Formula & Symmetry & System & Functional & Remark & Result & observed \\
\hline
(11$\bar{2}$0) ordered Hg$_{0.25}$Mg$_{0.75}$S$_{0.75}$Se$_{0.25}$ surface & P3m1 & 6.2 Å slab & WC & - & CBM depth below vacuum 3.40 eV & - \\
(100) ordered Ga$_{0.8}$Al$_{0.2}$As surface & Imm2 & 8.1 Å slab & PBE+D3(BJ) & - & calculated smallest valence-to-conduction band gap at the same k-point 1.110 eV & Ga0.8Al0.2As (alloy, F-43m): band gap 1.76 eV (film, low temperature, -400 mV bias, photocurrent onset) \\
(001) pyrite CuS$_{2}$ surface & - & 11.5 Å slab & LDA & - & specific surface energy 0.40 J/m^2 & - \\
Ta$_{2}$O$_{5}$ & Cmmm & F substitutional on O (F$_{\mathrm{O}}$) (site 2 of 3), 20% F doping & PBE & - & unit-cell parameter a 4.076 angstrom; unit-cell edge length b 13.07 angstrom; cell length c 3.851 angstrom; average nearest-neighbor distance at the 3-coordinate dopant site 2.221 angstrom; relative change in mean atomic volume 3.632 % & - \\
Sc$_{2}$TiSiO$_{7}$ & Cm & - & PBEsol & doubtful & hole effective mass m$_{h}$* harmonically averaged over directions 4.751 mₑ & - \\
As$_{2}$Se$_{3}$ & P2$_{1}$/c & ultrathin sheet, 3 ML & LDA & - & ionization energy 5.27 eV & - \\
C & Fd-3m & - & MACE-MPA-0 (machine-learned potential) & - & shear modulus (VRH average) 401.3 GPa; E$_{Hill}$ 876.9 GPa; C$_{11}$ 738.1 GPa; C$_{12}$ 169.2 GPa; C$_{44}$ 505.3 GPa; polycrystalline Poisson's ratio ν (Hill average) 0.093 & shear modulus 532.6 GPa (diamond, single crystal, GHz-ultrasonic interferometry), Young's modulus 1140 GPa (diamond, approximate), C11 1079 GPa (diamond, single crystal, 298 K, adiabatic), C12 124 GPa (diamond, single crystal, 298 K), C44 578 GPa (diamond, single crystal, 298 K), Poisson's ratio 0.069 (diamond, CVD diamond) \\
(11$\bar{2}$0) ordered Sc$_{0.5}$In$_{0.5}$N surface & P3m1 & 7.1 Å slab & PBEsol & - & specific surface energy 1.54 J/m^2 & - \\
corundum-type In$_{2}$O$_{3}$ & - & - & LDA & - & ΔH$_{f}$ -1.91 eV per atom & formation enthalpy -925.92 kJ/mol, or -1.9193 eV/atom (α, 298 K) \\
CdMnSeTe & R3m & - & PBEsol & not the ground state & K$_{0}$ 47 GPa & - \\
(100) ordered Cd$_{0.5}$Zn$_{0.5}$Te surface & Pmn2$_{1}$ & 9.0 Å slab & BLYP+D3(BJ) & doubtful: it includes the strain energy of another functional's geometry & specific surface energy 0.50 J/m^2 & - \\
ZrPtS$_{2}$Se$_{2}$ & Pm & ultrathin sheet, 2 ML & PBE0@PBE & doubtful & ionization energy 5.93 eV & - \\
ZnPTe$_{3}$ & C2/m & ultrathin sheet, 2 ML & HSE06 & - & CBM depth below vacuum 4.23 eV & - \\
Ge5C3 & P-43m & - & PET-OMat-S (machine-learned potential) & - & K$_{0}$ 125 GPa & - \\
GeCSi$_{6}$ & Cm & - & MACE-MPA-0 (machine-learned potential) & - & volume per atom 17.9 Å^3/atom & - \\
(100) ordered MoAs$_{0.5}$P$_{0.5}$ surface & Pmn2$_{1}$ & 6.6 Å slab & r2SCAN & - & WF 4.45 eV & - \\
thortveitite-type Mn$_{2}$V$_{2}$O$_{7}$ & - & - & PBE & - & volume per atom 12.6 Å^3/atom & volume 12.85 Å³/atom (diffraction) \\
ordered Si$_{0.375}$Ge$_{0.625}$ & P$\bar{4}$3m & neutral native Si interstitial (Si$_{\mathrm{i}}$), supercell size: 32 atoms, chemical potential limit: Si-rich & MACE-MPA-0 (machine-learned potential) & - & defect formation enthalpy ΔH$_{f}$ 2.67 eV & - \\
hexagonal Mo$_{5}$Si$_{3}$ & - & - & PBE & - & unit-cell parameter a 7.298 angstrom; cell length c 5.072 angstrom & a = 7.27, c = 4.992 Å (Mn5Si3 type, stabilised with traces of carbon) \\
ordered LiMg$_{0.75}$Cd$_{0.25}$ & R$\bar{3}$m & Zn substitutional on Mg (Zn$_{\mathrm{Mg}}$) (8-fold site), substituted fraction x = 1/12 & LDA & - & substitution energy E$_{sub}$ -0.09 eV & - \\
SnPtS$_{2}$Se$_{2}$ & Pm & ultrathin sheet, 3 ML & vdW-DF-cx & doubtful & CBM depth below vacuum 5.48 eV & - \\
LiAg7 & Fm-3m & Mg substituting for Ag (next to 12 Ag), 1 in 28 & LDA & - & D(E) averaged from about 0.4 eV below to about 0.4 eV above E$_{F}$ 0.287 states/eV per atom & - \\
(010) NbMoAs$_{2}$ surface & P2$_{1}$/m & 5.2 Å slab & PET-MAD-S 1.6 (machine-learned potential) & - & specific surface energy 1.72 J/m^2 & - \\
(001) ZrTi$_{2}$N$_{3}$ surface & Immm & 4.6 Å slab & PET-MAD-S 1.6 (machine-learned potential) & - & specific surface energy 3.32 J/m^2 & - \\
HfSnS$_{2}$Se$_{2}$ & Pm & ultrathin sheet, 1-layer slab & LDA & doubtful: it includes the strain energy of another functional's geometry & ΔH$_{f}$ -0.86 eV per atom & - \\
ordered Cs$_{0.25}$K$_{0.75}$I$_{0.5}$Br$_{0.5}$ & I4/mmm & - & LDA & - & calculated bandgap energy 3.43 eV & - \\
WMo3Se3S3Te2 & Pm & - & optB88-vdW & - & ΔH$_{f}$ -0.65 eV per atom & - \\
ZrSnS4 & P2/m & sheet, 1 layer & PBE+D3(BJ) & - & cleavage energy 0.35 J/m^2 & - \\
Pt2GeSi & P21/m & (010) surface, 7.4 Å film & rSCAN & doubtful: it includes the strain energy of another functional's geometry & specific surface energy 1.34 J/m^2 & - \\
Ta$_{2}$NbGe$_{4}$Si$_{2}$ & - & (001)-oriented slab, film thickness ~13 Å, plane indexed on the ordered lattice, Ti replacing the outermost Ge atoms & PBEsol & - & WF 4.88 eV & - \\
VCrO$_{2}$Cl$_{2}$ & Pmm2 & ultrathin sheet, 3 ML & rev-vdW-DF2 & doubtful & WF 5.57 eV & - \\
wurtzite AlN & - & Se substitutional on N (Se$_{\mathrm{N}}$), 1-in-18 doping, with +0.75% equibiaxial strain parallel to (0001) & rSCAN & - & calculated largest energy gap near the Fermi level 4.016 eV; calculated energy gap between occupied and unoccupied states 0.000 eV & undoped AlN (wurtzite, P63mc): band gap 6.2 eV (300 K, direct) \\